{"compound": "antifluorite Li2O", "system": "(001) in-plane biaxial strain of +2%", "expt.": "unstrained Li2O (Fm-3m): volume = 8.19 Å³/atom (diffraction)", "method": "GGA-PBE", "V/N [A^3/atom]": 9}
{"compound": "anatase TiO2", "space_group": "I41/amd", "system": "+3% biaxial strain in the (110) plane", "method": "Buckingham (force field)", "strain-induced change in total energy [meV atom⁻¹]": 12.33, "direction-averaged in-plane stress σ_ip (positive for tension) [GPa]": 5.697}
{"compound": "rocksalt NbC", "expt.": "band gap = 0 eV (NaCl type, a metal, no gap)", "method": "AM05", "theoretical energy gap [eV]": 0.0}
{"compound": "ZnH2O2", "space_group": "P-3m1", "method": "r²SCAN+D3(BJ)", "theoretical E_g^dir [eV]": 3.438}
{"compound": "B2AsSb", "space_group": "P-4m2", "system": "+3% biaxial strain in the (100) plane", "method": "GGA-PBEsol", "length of lattice vector c [Å]": 5.172, "mass per unit volume [g/cm3]": 5.490, "avg. NN distance r_NN [Å]": 2.169, "shortest Sb–neighbor distance in the first coordination shell [Å]": 2.250, "longest Sb–X distance (X = first-shell neighbor) [Å]": 2.281, "strain along the (100) plane normal [%]": -0.810}
{"compound": "K2HgO2", "space_group": "I4/mmm", "expt.": "volume = 21.47 Å³/atom (diffraction)", "method": "LDA", "V/N [A^3/atom]": 20}
{"compound": "B2 MgLa", "expt.": "volume = 31.29 Å³/atom (diffraction)", "method": "r²SCAN", "V/N [A^3/atom]": 31}
{"compound": "GeSi3", "space_group": "Fmm2", "system": "+1% [100] uniaxial strain", "method": "Tersoff (force field)", "strain-induced change in total energy [meV atom⁻¹]": 1.145, "uniaxial stress (tension positive) [GPa]": 1.673}
{"compound": "TiWPtCu", "space_group": "P4mm", "method": "GGA-PBEsol", "lowest Γ-point phonon frequency excluding acoustic modes (imaginary reported as negative) [1/cm]": 140.7}
{"compound": "Al2PSb", "space_group": "P-4m2", "system": "-0.75% uniaxial strain along [001]", "method": "LAK", "V/N [A^3/atom]": 25}
{"compound": "BeZnS2", "space_group": "P3m1", "system": "-3% biaxial strain in the (0001) plane", "method": "GGA-PBE", "strain-induced change in total energy [meV atom⁻¹]": 18.08, "direction-averaged in-plane stress σ_ip (positive for tension) [GPa]": -5.571}
{"compound": "macedonite (PbTiO3)", "system": "under 20 GPa", "expt.": "PbTiO3 (tetragonal perovskite, P4mm) at ambient pressure: Poisson's ratio = 0.2; PbTiO3 (tetragonal, P4mm) at ambient pressure: C44 = 69 GPa; PbTiO3 (P4mm) at ambient pressure: Debye temperature = 337 K (polycrystal, calorimetric, specific heat)", "method": "PET-OMAD-S (machine-learned potential)", "C44 [GPa]": 105.6, "VRH Poisson's ratio": 0.311, "longitudinal acoustic velocity (polycrystalline average) [km/s]": 6.614, "isotropic aggregate V_S [km/s]": 3.462, "Debye temperature derived from elastic moduli [K]": 518.4}
{"compound": "HfZr3N4", "space_group": "P4/mmm", "method": "GGA-PBEsol", "E_form [eV per atom]": -1.9}
{"compound": "RbO3I", "space_group": "R3m", "expt.": "optical gap = 4.0 eV (at an unstated temperature)", "method": "HSE06@PBE", "theoretical energy gap [eV]": 3.4}
{"compound": "NiAl3", "space_group": "P-6m2", "method": "GGA-PBEsol", "bulk modulus [GPa]": 105}
{"compound": "AlAs", "system": "uniaxially strained by +1.6% along [001], zero transverse strain", "expt.": "unstrained AlAs (zinc blende, F-43m): highest zone-centre phonon = 363 cm⁻¹ (Raman)", "method": "GGA-PBEsol", "remark": "without LO-TO splitting", "highest phonon wavenumber at q = 0 (without LO–TO splitting) [1/cm]": 348}